DFT results

Task: estimate the MACE-MPA-0+D3(BJ) (machine-learned potential) result for ordered HfS1.5Se0.5 (P3m1, trigonal).
Answer: shear modulus (Hill average) 25.00 GPa, Young's modulus (Hill average) 62.09 GPa, elastic constant C11 141.1 GPa, elastic constant C12 26.56 GPa, elastic constant C13 8.18 GPa and elastic constant C33 47.35 GPa

Task: estimate the PBE+D3(BJ) result for wurtzite aluminum arsenide (P63mc, hexagonal) ((0001) plane strained biaxially by +1%).
Answer: energy relative to the unstrained cell 2.188 meV/atom and mean in-plane stress, positive in tension 1.557 GPa

Q: What does DFT-LDA give for PdNi3Mn4 (Im-3m, cubic) ((111) plane strained biaxially by +2%)?
A: The density of states within about 0.4 eV of the Fermi level is 0.871 states/eV per atom, the largest spin moment on one atom is 3.135 μB, the energy relative to the unstrained cell is 10.68 meV/atom and the mean in-plane stress, positive in tension is 7.506 GPa.

Q: What does DFT (PBEsol) give for Al3PAs2 (I-4m2, tetragonal)?
A: The volume is 22.1 Å³/atom.

Q: What does HSE06+D3(BJ) give for w-BN (P63mc) (+1% biaxial strain in the (10-10) plane)?
A: The theoretical band gap is 6.50 eV.
As measured, unstrained BN (hexagonal, P63/mmc) has a band gap of 5.9 eV (direct).

Task: estimate the r²SCAN+rVV10 result for Sn4Pd (Ccce, orthorhombic) ((100) plane strained biaxially by -2.25%).
Answer: theoretical band gap 0.00 eV

Q: What does rev-vdW-DF2 give for B3P2As (Imm2, orthorhombic)?
A: The longitudinal speed of sound in a polycrystal is 9.620 km/s, the transverse speed of sound in a polycrystal is 6.291 km/s and the elastic Debye temperature is 886.0 K.

Task: estimate the PET-MAD-S 1.6+D3(BJ) (machine-learned potential) result for orthorhombic dicalcium germanide ((001) plane strained biaxially by -1.5%).
Answer: volume 26.5 Å³/atom
In the lab, unstrained Ca2Ge (P63mc) shows a volume of 31.39 Å³/atom (diffraction).